At the r2SCAN meta-GGA level, HfMn6Ga2Sn4 (P6/mmm) shows a Hf 5d projected DOS at the Fermi level (states/eV per Hf atom) of 0.71, a Mn 3d projected DOS at the Fermi level (states/eV per Mn atom) of 0.61, a Ga 4s projected DOS at the Fermi level (states/eV per Ga atom) of 0.027, a Ga 4p projected DOS at the Fermi level (states/eV per Ga atom) of 0.19, a Sn 5s projected DOS at the Fermi level (states/eV per Sn atom) of 0.028 and a Sn 5p projected DOS at the Fermi level (states/eV per Sn atom) of 0.23. According to r2SCAN+U, CoSO<sub>4</sub> (I-4) has an antiferromagnetic-to-paramagnetic transition temperature of 3.0 K, a mean-field ordering temperature of 4.2 K, a Curie–Weiss temperature of -6.6 K, a magnon bandwidth of 0.93 meV, a fastest spin-wave speed of 0.51 km/s and a smallest spin wave velocity of 0.26 km/s. As measured, CoSO4 (phase not stated) has a Curie-Weiss temperature of -29.9 K (fit to data above 0 C, magnetic susceptibility). As measured, CoSO4 (β, Pnma) has a Néel temperature of 12 K. At the r2SCAN meta-GGA level, Ca<sub>2</sub>Ni<sub>4</sub>Ge<sub>3</sub>Sb (P-4m2) shows a Ca 3d projected DOS at the Fermi level (states/eV per Ca atom) of 0.31, a Ni 3d projected DOS at the Fermi level (states/eV per Ni atom) of 0.56, a Ge 4s projected DOS at the Fermi level (states/eV per Ge atom) of 0.052, a Ge 4p projected DOS at the Fermi level (states/eV per Ge atom) of 0.43, a Sb 5s projected DOS at the Fermi level (states/eV per Sb atom) of 0.058 and a Sb 5p projected DOS at the Fermi level (states/eV per Sb atom) of 0.25. According to r2SCAN meta-GGA, ordered CuTe<sub>0.5</sub>Se<sub>0.5</sub> (R3m) has an ε<sub>2</sub> at 0.5 eV excluding the intraband (Drude) term of 33, an ε<sub>2</sub> at 0.75 eV excluding the intraband (Drude) term of 23, an ε<sub>2</sub> at 1 eV excluding the intraband (Drude) term of 10, an ε<sub>2</sub> at 1.25 eV excluding the intraband (Drude) term of 5.0, an ε<sub>2</sub> at 1.5 eV excluding the intraband (Drude) term of 3.0 and an ε<sub>2</sub> at 2 eV excluding the intraband (Drude) term of 1.4. According to r2SCAN+rVV10, Cs<sub>3</sub>Ce<sub>2</sub>AcS<sub>6</sub> (C2/m) has an E_above_hull of 5 meV per atom, a cohesive energy of 4.92 eV per atom, a mass per unit volume of 4.67 g/cc and a formation energy with SOC of -2.145 eV per atom. At the r2SCAN meta-GGA level, LaAu4Ge2 (P42/mnm) shows an optical reflectivity R at 450 nm of 54 %, an optical reflectivity R at 550 nm of 60 %, an optical reflectivity R at 633 nm of 60 % and an optical reflectivity R at 650 nm of 60 %. According to r2SCAN meta-GGA, RuB (P6<sub>3</sub>/mmc) has a daylight transmittance of a 10 nm film of 26 %, a hyperbolic spectral bandwidth Δ(ħω) of 0.69 eV and a mean ε2 over 800–2500 nm (interband only, no Drude term) of 1.6. At the r2SCAN+rVV10 level, Cu<sub>2</sub>ZnSnTe<sub>3</sub>Se (Cm) shows a volume-specific absorption cross-section σ<sub>abs</sub>/V of a small sphere in H₂O (400–700 nm) of 7.5 μm²/μm³ and a volume-specific absorption cross-section σ<sub>abs</sub>/V of a small sphere in H₂O (700–1350 nm) of 4.4 μm²/μm³. According to HSE06 hybrid DFT, AlZrSbO<sub>6</sub> (P4<sub>2</sub>nm) has a computed direct band gap of 4.41 eV, a computed electronic band gap E<sub>g</sub> with SOC included of 4.41 eV and a computed spin-orbit-corrected direct band-gap energy of 4.41 eV. According to r2SCAN+U, MnIn(BF<sub>4</sub>)F<sub>2</sub> (C2) has an electron band mass of 0.79 m0. At the r2SCAN+rVV10 level, C<sub>10</sub>H<sub>8</sub>Br<sub>2</sub>CdCl<sub>2</sub>N<sub>2</sub> (P2<sub>1</sub>/c) shows a principal component of the electric field gradient at the bromine site of -14.0 ×10²¹ V/m², a bromine electric field gradient (EFG) asymmetry parameter of 0.10, an unsigned quadrupole coupling constant (QCC) of Br of 105 MHz, a highest nuclear quadrupole resonance frequency of bromine of 52.4 MHz, a principal component of the electric field gradient at the chlorine site of 35.8 ×10²¹ V/m² and a chlorine electric field gradient (EFG) asymmetry parameter of 0.10. According to r2SCAN meta-GGA, La<sub>2</sub>Pd<sub>5</sub>Al<sub>3</sub> (Ibam) has a volume per atom of 19.5 Å³/atom. According to r2SCAN meta-GGA, Cd<sub>4</sub>GeS<sub>6</sub> (Cc) has an energy offset between the first and second valence bands of 0.00 eV. At the r2SCAN meta-GGA level, CaAuGa (P-6m2) shows a volume per atom of 21.8 Å³/atom. Experimentally, CaAuGa (Pnma) has a volume of 21.31 Å³/atom (diffraction). According to r2SCAN meta-GGA, Li<sub>2</sub>SrNiH<sub>8</sub> (P-3m1) has a per-atom electron population of the occupied Ni(3d) states of 8.7, a Ni 3d-band center vs. VBM (occupied states) of -3.68 eV, a per-atom electron population of the occupied H(1s) states of 1.4 and a H 1s-band center vs. VBM (occupied states) of -3.58 eV. At the r2SCAN+U+rVV10 level, Tl<sub>2</sub>VCl<sub>4</sub> (I4/mmm) shows a mean Bader charge on thallium atoms of 0.78 e, a mean Bader charge on vanadium atoms of 1.45 e and a mean Bader charge on chlorine atoms of -0.75 e.